When Sn$_{2}$PdBa in Cmcm, No. 63 is calculated with HSE06, the theoretical electronic band gap is 0.00 eV.

We ran HSEsol on Al$_{4}$AuCuZr$_{6}$ in I4/mmm, No. 139 and found that its theoretical electronic band gap is 0.00 eV.

When bct Sn in I4/mmm is calculated with r2SCAN, the theoretical electronic band gap is 0.00 eV. Experimentally, Sn (α (gray tin)) has a band gap of 0.0 eV.

We ran LDA on HgZn$_{7}$Se$_{7}$Te in P3m1, No. 156 (remark: doubtful: the gap is so narrow that the bands may be crossed or inverted) and found that its theoretical electronic band gap is 0.03 eV.

When ZnCd$_{2}$SSe$_{2}$ in Cmc2$_{1}$, No. 36 (uniaxially strained by +1.2% along [100]) is calculated with r2SCAN50, the theoretical electronic band gap is 4.51 eV.

When ScAl2GaN4 in Cmmm is calculated with revTPSS, the theoretical electronic band gap is 2.15 eV.

We ran PBEsol on WV$_{3}$CN$_{2}$ in Imm2, No. 44 (ε$_{biax}$ = +2.4% in the (010) plane) and found that its theoretical electronic band gap is 0.00 eV.

When SrMg5P4 in P-3m1 (+2.25% shear strain between [11-20] and [0001]) is calculated with HSE03, the theoretical electronic band gap is 1.69 eV.

We ran HSE06 on Ni$_{3}$Hf in Pmmn, No. 59 (cell parameters taken from NbNi$_{3}$) and found that its theoretical electronic band gap is 0.00 eV.

We ran HSE06 on MnFe3N4 in Pc and found that its theoretical electronic band gap is 0.00 eV.

We ran HSE06 on ZnCdVN3 in Cm (on the lattice of ZnCdTaN3) and found that its theoretical electronic band gap is 2.29 eV.

We ran HSE06 on orthorhombic AgCNS (uniaxially strained by -1% along [001]) and found that its theoretical electronic band gap is 3.59 eV. Experimentally, AgCNS (C2/c) has a band gap of 3.4 eV (powder, nanostructure, diffuse reflectance).